{"compound": "chromia", "space_group": "No. 206", "experiment": "Cr2O3 (R-3c): volume = 9.64 Å³/atom (diffraction)", "method": "r²SCAN+U", "volume [Å³ per atom]": 10.0}
{"compound": "Co4Sn5", "space_group": "No. 116", "method": "r2SCAN meta-GGA", "volume [Å³ per atom]": 17.9}
{"compound": "Ba2ScCrN4", "space_group": "No. 63", "method": "r2SCAN meta-GGA", "volume [Å³ per atom]": 17.4}
{"compound": "Zn3Fe2Al4Te12", "space_group": "No. 8", "method": "r²SCAN+rVV10", "volume [Å³ per atom]": 29.0}
{"compound": "VWNi2", "space_group": "No. 11", "system": "spin polarisation off", "method": "r2SCAN meta-GGA", "volume [Å³ per atom]": 12.5}
{"compound": "PrZrCl7", "space_group": "No. 2", "method": "r²SCAN+rVV10", "volume [Å³ per atom]": 27.5}
{"compound": "InC2", "space_group": "No. 164", "method": "r²SCAN+rVV10", "volume [Å³ per atom]": 15.1}
{"compound": "Co4Mn4Al3SiP4N16", "space_group": "P-4", "method": "r2SCAN meta-GGA", "volume [Å³ per atom]": 10.3}
{"compound": "germanium monoxide", "space_group": "No. 62", "method": "r²SCAN+rVV10", "volume [Å³ per atom]": 15.4}
{"compound": "MnGaAl2As4", "space_group": "No. 121", "method": "r2SCAN meta-GGA", "volume [Å³ per atom]": 23.1}
{"compound": "SrGeO2", "space_group": "No. 85", "method": "r2SCAN meta-GGA", "volume [Å³ per atom]": 23.4}
{"compound": "monoclinic lead chromate", "experiment": "volume = 14.62 Å³/atom (diffraction)", "method": "r²SCAN+rVV10", "volume [Å³ per atom]": 14.3}
{"compound": "vanadium arsenide", "space_group": "No. 63", "method": "r2SCAN meta-GGA", "volume [Å³ per atom]": 16.4}
{"compound": "Ba3CaGeN4", "space_group": "No. 14", "method": "r2SCAN meta-GGA", "volume [Å³ per atom]": 20.7}
{"compound": "Co2IrSb", "space_group": "I-4m2", "method": "r2SCAN meta-GGA", "volume [Å³ per atom]": 13.7}
{"compound": "La2Ag2MgSe5", "space_group": "No. 12", "method": "r²SCAN+rVV10", "volume [Å³ per atom]": 24.3}
{"compound": "NaCaBiO4", "space_group": "No. 62", "method": "HSE06 hybrid DFT", "volume [Å³ per atom]": 13.5}
{"compound": "CuBeO2", "space_group": "No. 92", "method": "r²SCAN+U", "volume [Å³ per atom]": 8.9}
{"compound": "CoHf2Se6", "space_group": "No. 166", "method": "r²SCAN+rVV10", "volume [Å³ per atom]": 22.3}
{"compound": "Mn2WO7", "space_group": "P3", "method": "r²SCAN+U+rVV10", "volume [Å³ per atom]": 10.0}
{"compound": "YZn2MoO6", "space_group": "No. 29", "method": "r2SCAN meta-GGA", "volume [Å³ per atom]": 12.2}
{"compound": "GaMoO4", "space_group": "No. 88", "method": "r2SCAN meta-GGA", "volume [Å³ per atom]": 9.7}
{"compound": "LiSc4AlSe8", "space_group": "No. 216", "method": "r2SCAN meta-GGA", "volume [Å³ per atom]": 23.9}
{"compound": "BiRuF7", "space_group": "No. 12", "method": "r²SCAN+rVV10", "volume [Å³ per atom]": 12.9}